{"formula": "BiSbSe3", "sg": "Immm", "xc": "PET-OMAD-S (machine-learned potential)", "remark": "without LO-TO splitting", "top zone-centre optical mode [cm-1]": 171}
{"formula": "CdMgSSe", "sg": "P3m1", "case": "at 4 GPa", "xc": "LDA", "calculated band gap [eV]": 1.31}
{"formula": "Sc2HfNbAg4", "sg": "Pmm2", "xc": "PBEsol", "volume per atom [Å3/atom]": 18.3}
{"formula": "V4Pb4O13", "sg": "P1", "xc": "r2SCAN", "magnetic moment per atom [μB/atom]": 0.00}
{"formula": "GeSi3O8", "sg": "Fmm2", "xc": "HSE06@PBE", "calculated band gap [eV]": 6.32}
{"formula": "HfZrGe2O8", "sg": "Pmmm", "case": "biaxial ε∥ = -1%, (001) plane", "xc": "PET-OMAD-S+D3(BJ) (machine-learned potential)", "energy relative to the unstrained structure [meV atom⁻¹]": 4.025, "mean in-plane normal stress in the tension-positive convention [GPa]": -6.013}
{"formula": "cubic GeTiO3", "xc": "optB86b-vdW", "remark": "doubtful", "harmonic mean of the directional hole effective masses [mₑ]": 1.504}
{"formula": "Ga4TeSe3", "sg": "P3m1", "xc": "PBE+D3(BJ)", "a [angstrom]": 3.857, "c-axis lattice parameter [angstrom]": 16.11, "crystallographic density Dx [g/cm3]": 5.145, "⟨dNN⟩ [angstrom]": 2.492, "shortest Ga–X distance (X in the first shell) [angstrom]": 2.444, "longest Ga bond length in the first coordination shell [angstrom]": 2.621}
{"formula": "B2NSb", "sg": "P-6m2", "xc": "r2SCAN+rVV10", "E_f [eV atom⁻¹]": 1.61}
{"formula": "BaMnSb2", "sg": "I4/mmm", "case": "at 8 GPa", "xc": "PBEsol", "maximum local spin moment [μ_B]": 3.351, "experimental value": "BaMnSb2 (I4/mmm): ordered moment 3.95 μB (for Mn, at 4 K, by neutron diffraction, on a single crystal)"}
{"formula": "rutile SnO2", "xc": "PBE", "volume per atom [Å3/atom]": 12.6, "experimental value": "volume 11.92 Å³/atom (diffraction)"}
{"formula": "CoAg", "sg": "P-6m2", "xc": "PBE", "magnetic moment per atom [μB/atom]": 0.85}
{"formula": "CaCeCuO4", "sg": "Aem2", "xc": "LDA", "density of electronic states g(E) within roughly 0.4 eV on either side of the Fermi level [states/eV per atom]": 0.358}
{"formula": "PdVGeSi", "sg": "Pm", "xc": "RPBE", "density of electronic states g(E) within roughly 0.2 eV on either side of the Fermi level [states/eV per atom]": 0.557}
{"formula": "Eu2NiMoO6", "sg": "Fm-3m", "xc": "PBE+U", "maximum local spin moment [μ_B]": 6.710}
{"formula": "ThO2", "sg": "Fm-3m", "case": "biaxial ε∥ = -2%, (001) plane", "xc": "r2SCAN", "min. optical phonon freq. at Γ (imag. as negative) [cm-1]": 290.5, "average ε∞": 4.535, "n_avg (long-wavelength limit, mean over directions)": 2.130, "birefringence Δn (ne − no)": 0.035, "experimental value": "unstrained ThO2 (Fm-3m): electronic permittivity 4.7 (295 K, infrared ellipsometry), refractive index 2.2 (visible spectrum)"}
{"formula": "CdSiO3", "sg": "Cm", "xc": "PBE", "E_f [eV atom⁻¹]": -1.78, "experimental value": "CdSiO3 (monoclinic, P21/c): formation enthalpy -1189 kJ/mol (298 K)"}
{"formula": "GeSc4Te7", "sg": "P-3m1", "xc": "vdW-DF", "E_f [eV atom⁻¹]": -1.08}
{"formula": "MoCrBi4", "sg": "C2", "case": "+3% uniaxial strain along [001], other dimensions held", "xc": "PBEsol", "⟨dNN⟩ [angstrom]": 2.816, "shortest Mo–X distance (X in the first shell) [angstrom]": 2.789, "longest Mo bond length in the first coordination shell [angstrom]": 2.853}
{"formula": "SiC", "sg": "P-6m2", "xc": "rSCAN", "density of electronic states g(E) within roughly 0.2 eV on either side of the Fermi level [states/eV per atom]": 0.265, "average electron speed at the Fermi level [10⁵ m/s]": 11.48}
{"formula": "ScGe2GaTe5", "sg": "P3m1", "xc": "rVV10", "E_f [eV atom⁻¹]": -0.40}
{"formula": "Pb3STe2", "sg": "I4/mmm", "xc": "PBEsol", "a [angstrom]": 4.451, "c-axis lattice parameter [angstrom]": 18.76, "crystallographic density Dx [g/cm3]": 8.122, "⟨dNN⟩ [angstrom]": 3.036, "shortest Te–X distance (X in the first shell) [angstrom]": 3.159, "longest Te bond length in the first coordination shell [angstrom]": 3.278}
{"formula": "PbSnAs2", "sg": "R3m", "xc": "PBE+D3(BJ)", "a [angstrom]": 4.178, "c-axis lattice parameter [angstrom]": 26.80, "crystallographic density Dx [g/cm3]": 5.852, "⟨dNN⟩ [angstrom]": 2.668}
{"formula": "InN", "case": "-0.75% [1-100] uniaxial strain", "xc": "GFN1-xTB (tight binding)", "energy relative to the unstrained structure [meV atom⁻¹]": 0.257, "applied uniaxial stress (σ > 0 for tension) [GPa]": -0.632}
{"formula": "W2MoS5Se", "case": "sheet, +1% uniaxial strain along the shortest lattice vector", "xc": "GLLB-SC", "calculated band gap [eV]": 2.30}
{"formula": "PbCdS2", "sg": "R3m", "xc": "PET-OMat-S (machine-learned potential)", "E_f [eV atom⁻¹]": -0.50}
{"formula": "BSb", "case": "sheet", "xc": "LAK", "min. optical phonon freq. at Γ (imag. as negative) [cm-1]": 73.83}
{"formula": "WMoS4", "sg": "P-6m2", "case": "at 0.5 GPa", "xc": "GFN1-xTB (tight binding)", "volume per atom [Å3/atom]": 17.2}
{"formula": "rock-salt InSb", "sg": "Fm-3m", "xc": "SevenNet-0 (machine-learned potential)", "volume per atom [Å3/atom]": 28.9, "experimental value": "InSb (F-43m): volume 33.85 Å³/atom (diffraction)"}
{"formula": "NaNbOH3", "sg": "P-1", "xc": "PBEsol", "density of electronic states g(E) within roughly 0.4 eV on either side of the Fermi level [states/eV per atom]": 0.179}
{"formula": "NaAgTaNbO6", "sg": "R3", "xc": "PBEsol", "me* [mₑ]": 1.82}
{"formula": "zinc-blende HgSe", "sg": "F-43m", "case": "+3% biaxial strain in the (001) plane", "xc": "MACE-MPA-0 (machine-learned potential)", "energy relative to the unstrained structure [meV atom⁻¹]": 5.518, "mean in-plane normal stress in the tension-positive convention [GPa]": 0.945}